{"formula": "NaInSe₂", "sg": "P3̄m1, trigonal", "xc": "TASK", "calculated lowest direct bandgap [eV]": 2.743}
{"formula": "Al₃GaInN₅", "sg": "Imm2, orthorhombic", "case": "keeping the Sc₃GaInN₅ lattice", "xc": "HSEsol+SOC", "calculated lowest direct bandgap [eV]": 2.254}
{"formula": "Pb₂MgSn₂S₅", "sg": "R3̄m, rhombohedral", "case": "keeping the Pb₂CdSn₂S₅ lattice", "xc": "r2SCAN+SOC", "remark": "doubtful: the gap is so narrow that the bands may be crossed or inverted", "calculated lowest direct bandgap [eV]": 0.219}
{"formula": "SrCaMgPAs", "sg": "Cmc21", "case": "at 1.5 GPa", "xc": "EV93", "calculated lowest direct bandgap [eV]": 1.505}
{"formula": "H₂InF₅", "sg": "P1, triclinic", "xc": "LDA", "calculated lowest direct bandgap [eV]": 4.595}
{"formula": "alpha-mercury(II) sulfide", "xc": "mTASK", "calculated lowest direct bandgap [eV]": 2.333, "measured": "band gap 2.0 eV (red form)"}
{"formula": "Ba₂AlGeP", "sg": "P2₁/m, monoclinic", "xc": "LAK", "remark": "doubtful: the gap is so narrow that the bands may be crossed or inverted", "calculated lowest direct bandgap [eV]": 0.255}
{"formula": "AlBN₂", "sg": "R3m, rhombohedral", "xc": "HSE06", "calculated lowest direct bandgap [eV]": 5.423}
{"formula": "Cs₂OsO₂F₄", "sg": "C2/m, monoclinic", "case": "uniaxially strained by -1.2% along [001]", "xc": "DD-r2SCANH", "calculated lowest direct bandgap [eV]": 5.595}
{"formula": "Mn₂SnS₄", "sg": "Cmmm, orthorhombic", "case": "+0.75% [010]/[100] shear strain", "xc": "HSE06", "calculated lowest direct bandgap [eV]": 2.099, "maximum site-projected spin moment [μB]": 4.546, "ΔE vs. the undeformed cell [meV/atom]": 0.132, "tangential stress [GPa]": 0.276}
{"formula": "CsZnBiF6", "sg": "P312", "xc": "HISS", "calculated lowest direct bandgap [eV]": 6.736, "VRH shear modulus G [GPa]": 7.04, "Hill-averaged Young's modulus [GPa]": 19.42, "elastic constant C11 [GPa]": 50.99, "elastic constant C12 [GPa]": 41.42, "elastic constant C13 [GPa]": 15.44}
{"formula": "ordered InP₀.₆As₀.₄", "sg": "Imm2, orthorhombic", "xc": "SCAN", "calculated lowest direct bandgap [eV]": 0.419, "measured": "InP0.6As0.4 (alloy, F-43m): band gap 0.93 eV (film, 4 K, photoluminescence)"}
{"formula": "InGa2P3", "sg": "I-4m2", "xc": "DD-RSH-CAM", "calculated lowest direct bandgap [eV]": 1.994}
{"formula": "AcAgOSe", "sg": "P4/nmm, tetragonal", "case": "ε_biax = +1.5% in the (110) plane, all other strains zero", "xc": "HISS", "calculated lowest direct bandgap [eV]": 2.304}
{"formula": "MgSnP2", "sg": "I-42d", "xc": "HSE06", "calculated lowest direct bandgap [eV]": 2.138}
{"formula": "ordered Sc₀.₅In₀.₅N", "sg": "P4/nmm, tetragonal", "xc": "M06-SX", "calculated lowest direct bandgap [eV]": 1.986}
{"formula": "CoAs₂ (cobalt diarsenide)", "sg": "P2₁/c, monoclinic", "case": "uniaxial strain ∥ [010]: +1%, transverse dimensions constant", "xc": "HSE06", "calculated lowest direct bandgap [eV]": 0.376, "measured": "unstrained CoAs2 (P21/c): band gap 0.35 eV (thermal gap, approximate)"}
{"formula": "InGa₆P₇", "sg": "I4̄m2, tetragonal", "case": "keeping the InGa₆As₇ lattice", "xc": "GW (G₀W₀@r2SCAN)", "calculated lowest direct bandgap [eV]": 1.534}
{"formula": "beta-Ge3N4", "sg": "P63/m", "case": "+1.2% shear strain between [1-100] and [11-20]", "xc": "HSE06", "calculated lowest direct bandgap [eV]": 3.760}
{"formula": "ilmenite-type cadmium metastannate", "case": "uniaxially strained by +1.5% along [112̄0]", "xc": "r2SCAN+D3(BJ)", "calculated lowest direct bandgap [eV]": 1.882, "measured": "unstrained CdSnO3 (ilmenite, R-3): band gap 3.07 eV"}
{"formula": "TlInSeCl₆", "sg": "I4̄, tetragonal", "case": "uniaxially strained by -2.4% along [001]", "xc": "GW (G₀W₀@r2SCAN)", "calculated lowest direct bandgap [eV]": 4.112}
{"formula": "Li₂BaP₂", "sg": "I4/mmm, tetragonal", "xc": "r2SCAN", "calculated lowest direct bandgap [eV]": 0.619}
{"formula": "PoO₂ (polonium(IV) oxide)", "sg": "Fm3̄m, cubic", "xc": "HISS+SOC", "calculated lowest direct bandgap [eV]": 4.286}
{"formula": "ordered MgSe₀.₅Te₀.₅", "sg": "I4̄2d, tetragonal", "xc": "rSCAN", "calculated lowest direct bandgap [eV]": 2.964}
{"formula": "Cd₂Sn₂As₂BiSb", "sg": "C2, monoclinic", "case": "at 2 GPa", "xc": "HSE06", "calculated lowest direct bandgap [eV]": 0.186}
{"formula": "ordered Hg₀.₂Zn₀.₈S", "sg": "I4̄m2, tetragonal", "xc": "HSE06", "calculated lowest direct bandgap [eV]": 2.322, "directional harmonic mean hole mass ⟨1/m_h*⟩⁻¹ [m_0]": 0.434, "VRH shear modulus G [GPa]": 30.10, "Hill-averaged Young's modulus [GPa]": 79.19, "elastic constant C11 [GPa]": 119.1, "elastic constant C12 [GPa]": 34.88}
{"formula": "HfSnPtS6", "sg": "P3m1", "xc": "HSE06+D3(BJ)", "calculated lowest direct bandgap [eV]": 2.124}
{"formula": "HOF", "sg": "P2₁2₁2₁, orthorhombic", "case": "at 3 GPa", "xc": "r2SCAN+D4", "calculated lowest direct bandgap [eV]": 4.358}
{"formula": "Tl₂HfCl₂Br₄", "sg": "C2/m, monoclinic", "xc": "PBEsol", "calculated lowest direct bandgap [eV]": 3.091}
{"formula": "BSiPN₄", "sg": "R3, rhombohedral", "case": "under biaxial strain of +3% in the (101̄0) plane", "xc": "optPBE-vdW", "calculated lowest direct bandgap [eV]": 4.369}
{"formula": "ordered Cd₀.₆Hg₀.₄S", "sg": "R3m, rhombohedral", "xc": "MVS", "calculated lowest direct bandgap [eV]": 1.337}
{"formula": "scheelite-type yttrium vanadate", "case": "under biaxial strain of -3% in the (100) plane", "xc": "PBEsol", "calculated lowest direct bandgap [eV]": 2.642, "measured": "unstrained YVO4 (I41/amd): optical gap 4.0 eV (approximate absorption edge)"}